DFT results

With PET-OMAD-S (machine-learned potential), we obtain for antifluorite Mg2Ge [Fm-3m] (remark: without LO-TO splitting) an ω_max(Γ) of 249 1/cm.
With DFT (PBEsol), we obtain for hexagonal Ge3Si [P6_3mc, No. 186] (biaxial ε_∥ = -1.6%, (0001) plane) (remark: without LO-TO splitting) an ω_max(Γ) of 410 1/cm.
Calculations on cubic STO (+1% [111] uniaxial strain) with DFT (PBEsol) (remark: without LO-TO splitting) yield an ω_max(Γ) of 534 1/cm. As measured, unstrained SrTiO3 (cubic perovskite, Pm-3m) has a highest zone-centre phonon of 546 cm⁻¹ (earlier experimental reports).
With DFT (PBEsol), we obtain for orthorhombic BaPbPI [Pmm2, No. 25] (remark: without LO-TO splitting) an ω_max(Γ) of 257 1/cm.
Calculations on orthorhombic TaVWC3 [Imm2, No. 44] with MACE-MPA-0 (machine-learned potential) (remark: without LO-TO splitting) yield an ω_max(Γ) of 631 1/cm.
Calculations on orthorhombic K2BaSi4 [Ima2, No. 46] with PET-OMat-S (machine-learned potential) (remark: without LO-TO splitting) yield an ω_max(Γ) of 491 1/cm.
Calculations on trigonal Zn2SSe [P3m1, No. 156] with PBE+SOC (remark: without LO-TO splitting) yield an ω_max(Γ) of 285 1/cm.
Calculations on orthorhombic Sr10Ge3Si3 [F222, No. 22] with PET-OMAD-S (machine-learned potential) (remark: without LO-TO splitting) yield an ω_max(Γ) of 348 1/cm.
Calculations on 3C-silicon carbide [F-43m, No. 216] (uniaxially strained by +2.4% along [001], zero transverse strain) with GFN1-xTB (tight binding) (remark: without LO-TO splitting) yield an ω_max(Γ) of 663 1/cm. Experimentally, unstrained SiC (3C (zinc blende), F-43m) has a highest zone-centre phonon of 797.5 cm⁻¹ (292 K, FTIR reflectance).
Calculations on orthorhombic TiSn3O8 [Immm, No. 71] (-3% [100] uniaxial strain) with rigid-ion Morse (force field) (remark: without LO-TO splitting) yield an ω_max(Γ) of 885 1/cm.
Calculations on trigonal CdSiMoO6 [P312, No. 149] with vdW-DF-C09 (remark: without LO-TO splitting) yield an ω_max(Γ) of 785 1/cm.
With PET-OMAD-S (machine-learned potential), we obtain for tetragonal AuZn2InSe4 [I-42m, No. 121] (remark: without LO-TO splitting) an ω_max(Γ) of 216 1/cm.
Calculations on zinc-blende GaAs [F-43m] (-1% uniaxial strain along [111]) with vdW-DF-cx (remark: without LO-TO splitting) yield an ω_max(Γ) of 266 1/cm. As measured, unstrained GaAs (F-43m) has a highest zone-centre phonon of 267.5 cm⁻¹ (zone-centre TO phonon).
With PBE+D3, we obtain for Cd3ZnS4 [P-43m] (remark: without LO-TO splitting) an ω_max(Γ) of 310 1/cm.
Calculations on LiInO2 [I41/amd] with DFT (PBE) (remark: without LO-TO splitting) yield an ω_max(Γ) of 532 1/cm.
With DFT (PBEsol), we obtain for rhombohedral NaAgTa2O6 [R3, No. 146] (remark: without LO-TO splitting) an ω_max(Γ) of 925 1/cm.
With DFT (PBE), we obtain for tetragonal Cd2STe [P-4m2, No. 115] (remark: without LO-TO splitting) an ω_max(Γ) of 218 1/cm.
Calculations on rock salt sodium fluoride [Fm-3m, No. 225] (uniaxially strained by +2% along [110], zero transverse strain) with DFT (PBE) (remark: without LO-TO splitting) yield an ω_max(Γ) of 227 1/cm. When unstrained NaF (Fm-3m) is measured, the highest zone-centre phonon is 250.5 cm⁻¹.
Calculations on Bi2Te3 [R-3m] with GFN1-xTB (tight binding) (remark: without LO-TO splitting) yield an ω_max(Γ) of 175 1/cm. In the lab, it shows a highest zone-centre phonon of 134 cm⁻¹ (single crystal, 298 K, A1g Raman mode, bulk, Raman spectroscopy).
With GFN1-xTB (tight binding), we obtain for monoclinic In3GaN4 [Pm, No. 6] (remark: without LO-TO splitting) an ω_max(Γ) of 446 1/cm.
With MACE-MPA-0 (machine-learned potential), we obtain for tetragonal Ru2PtCuAl2 [P-4m2, No. 115] (remark: without LO-TO splitting) an ω_max(Γ) of 331 1/cm.
Calculations on rhombohedral PbAl2ZrO6 [R32, No. 155] with MACE-MPA-0+D3(BJ) (machine-learned potential) (remark: without LO-TO splitting) yield an ω_max(Γ) of 761 1/cm.
Calculations on orthorhombic AlPS4 (aluminum thiophosphate) [I222, No. 23] ((001)-plane biaxial strain: +2.4%, cell clamped out of plane) with r2SCAN+D3(BJ) (remark: without LO-TO splitting) yield an ω_max(Γ) of 579 1/cm.
With DFT (PBEsol), we obtain for NiMo [P4/mmm] (remark: without LO-TO splitting) an ω_max(Γ) of 248 1/cm.